First-principles data

* SeSnSrTe (space group Pmm2): r2SCAN+rVV10 mean atomic volume 33.0 Å³ per atom
* BiI<sub>6</sub>Ir (space group C2): r2SCAN+rVV10 mean atomic volume 38.6 Å³ per atom
* CoIr<sub>2</sub>Ru (space group I4/mmm): r2SCAN mean atomic volume 13.3 Å³ per atom
* TaNb14Rh (space group P4/mmm): r2SCAN mean atomic volume 17.7 Å³ per atom
* LuAlCO (space group P63mc): r2SCAN mean atomic volume 12.7 Å³ per atom
* Al<sub>2</sub>In<sub>5</sub>Sc<sub>4</sub> (space group P2/m): r2SCAN mean atomic volume 21.5 Å³ per atom
* C10H8Cl2N2S2Sn (space group C2/c): r2SCAN+rVV10 mean atomic volume 12.9 Å³ per atom
* AuCuPd<sub>2</sub>Ti (space group P2<sub>1</sub>/m): r2SCAN mean atomic volume 14.8 Å³ per atom
* Ag2GeO2F2 (space group C2/m): r2SCAN mean atomic volume 12.2 Å³ per atom
* Al<sub>2</sub>CrFe (space group Fm-3m): r2SCAN mean atomic volume 12.8 Å³ per atom
* C8H7BF4O2Si (space group P-1): r2SCAN+rVV10 mean atomic volume 10.9 Å³ per atom; vs measured: volume = 11.61 Å³/atom (100 K, diffraction)
* Cl<sub>12</sub>Cs<sub>4</sub>SbTl (space group I4<sub>1</sub>/amd): r2SCAN+rVV10 mean atomic volume 30.4 Å³ per atom
* As<sub>2</sub>BaMoO<sub>8</sub> (space group P-3): r2SCAN+U mean atomic volume 14.6 Å³ per atom
* ZrAu3Zn (space group C2/m): r2SCAN mean atomic volume 17.7 Å³ per atom
* CuY<sub>2</sub>Zn (space group Fm-3m): r2SCAN mean atomic volume 21.7 Å³ per atom
* AlAu<sub>3</sub>Ca<sub>3</sub> (space group C2/m): r2SCAN mean atomic volume 24.1 Å³ per atom
* Mn<sub>2</sub>Ti<sub>3</sub> (space group P4/mmm): r2SCAN mean atomic volume 14.4 Å³ per atom
* MgPd<sub>8</sub>Te<sub>2</sub> (space group P-1): r2SCAN mean atomic volume 17.0 Å³ per atom
* HNaPRb (space group P3m1): r2SCAN+rVV10 mean atomic volume 24.4 Å³ per atom
* Ag<sub>5</sub>Sn<sub>3</sub>Sr<sub>2</sub> (space group Ibam): r2SCAN mean atomic volume 24.9 Å³ per atom
* HoSc<sub>2</sub>Te<sub>6</sub>Tl<sub>3</sub> (space group C2/m): r2SCAN+rVV10 mean atomic volume 32.0 Å³ per atom
* BaNaSbSe<sub>3</sub> (space group P2<sub>1</sub>/c): r2SCAN+rVV10 mean atomic volume 30.1 Å³ per atom; vs measured: volume = 30.18 Å³/atom (296 K, diffraction)
* AlBaMgSr (space group F-43m): r2SCAN mean atomic volume 35.8 Å³ per atom
* CeOS<sub>2</sub>Sn (space group P4/nmm): r2SCAN mean atomic volume 20.6 Å³ per atom